Computed values

Q: What does PBEsol give for Ti2FeIrCo2Al2 in P-4m2, tetragonal?
A: The theoretical band gap is 0.0 eV.

Q: What does HSE06+D3(BJ) give for C4O6 in P21/c, monoclinic?
A: The theoretical band gap is 4.9 eV.

Task: estimate the optB88-vdW result for C6H10O3 in P32, trigonal (at 8 GPa).
Answer: theoretical band gap 4.2 eV

Task: estimate the r²SCAN result for CoAg4Cu3 in P3m1, trigonal (-1.5% biaxial strain in the (10-10) plane).
Answer: theoretical band gap 0.0 eV

Task: estimate the PBE0 result for SbAsSe4 in P-1, triclinic.
Answer: theoretical band gap 2.2 eV

Experimentally, unstrained ZnSnP14 (Pnma) has a band gap of 1.6 eV.
Task: estimate the r²SCAN result for ZnSnP14 in Pnma (-1.5% uniaxial strain along [010]).
Answer: theoretical band gap 1.4 eV

Q: What does OFR2 give for Rh3PtCu4 in P2/m, monoclinic (at 12 GPa)?
A: The theoretical band gap is 0.0 eV.

Task: estimate the GW (G₀W₀@HSE06) result for cupric sulfate (CuSO4) in I-4, tetragonal (on the lattice of AgSO4) (remark: doubtful: the cells may be in different spin or electronic states, so their differences needn't come from the stated change).
Answer: theoretical band gap 6.0 eV

Q: What does HSE06 give for Ba2Ni3Sb2O2 in I4/mmm, tetragonal?
A: The theoretical band gap is 0.0 eV.

Q: What does BEEF-vdW give for V5Rh6Ni in Immm, orthorhombic (-3% uniaxial strain along [100])?
A: The theoretical band gap is 0.0 eV.

Q: What does HISS+SOC give for Cd3Mg2Se4Te in R3m, rhombohedral?
A: The theoretical band gap is 1.2 eV.

Q: What does HSE06 give for Mg3ZnV2O8 in R-3m, rhombohedral (+2.4% uniaxial strain along [0001], other dimensions held)?
A: The theoretical band gap is 0.0 eV.

Q: What does HSE06 give for NiTiPt in Imma (at 4.5 GPa)?
A: The theoretical band gap is 0.0 eV.

Task: estimate the HISS+SOC result for magnesium monosulfide (MgS) in P3m1, trigonal.
Answer: theoretical band gap 5.1 eV

Q: What does HSE06 give for CaZnSn in P63/mmc, hexagonal?
A: The theoretical band gap is 0.0 eV.

Task: estimate the PBEsol result for ordered W0.75Mo0.25O3 in I4mm, tetragonal (+1% biaxial strain in the (110) plane).
Answer: theoretical band gap 0.3 eV

Q: What does r²SCAN give for MnCoPd2Fe8 in I4mm, tetragonal?
A: The theoretical band gap is 0.0 eV.

Q: What does sX-LDA give for Hg2Pb3S4Se in I-4m2, tetragonal?
A: The theoretical band gap is 1.0 eV.

Q: What does optB88-vdW give for cubic tantalum(IV) carbide?
A: The theoretical band gap is 0.0 eV.

Q: What does r²SCAN give for KYSiSe2S2 in P21, monoclinic?
A: The theoretical band gap is 2.8 eV.

Q: What does HSE06 give for Pb4SnS3Te2 in R3m, rhombohedral?
A: The theoretical band gap is 0.7 eV.

In experiments on CdSnO3 (ilmenite, R-3) at ambient pressure, the band gap is 3.07 eV.
Q: What does MS2 give for cadmium metastannate (CdSnO3) in R-3, rhombohedral (at 10 GPa)?
A: The theoretical band gap is 1.7 eV.

Task: estimate the PBEsol+SOC result for SrY3Mg4 in P4/mmm, tetragonal (on the lattice of SrCa3Mg4).
Answer: theoretical band gap 0.0 eV

Q: What does HSE06 give for MnSn3O8 in R-3m (on the lattice of MnPt3O8)?
A: The theoretical band gap is 2.9 eV.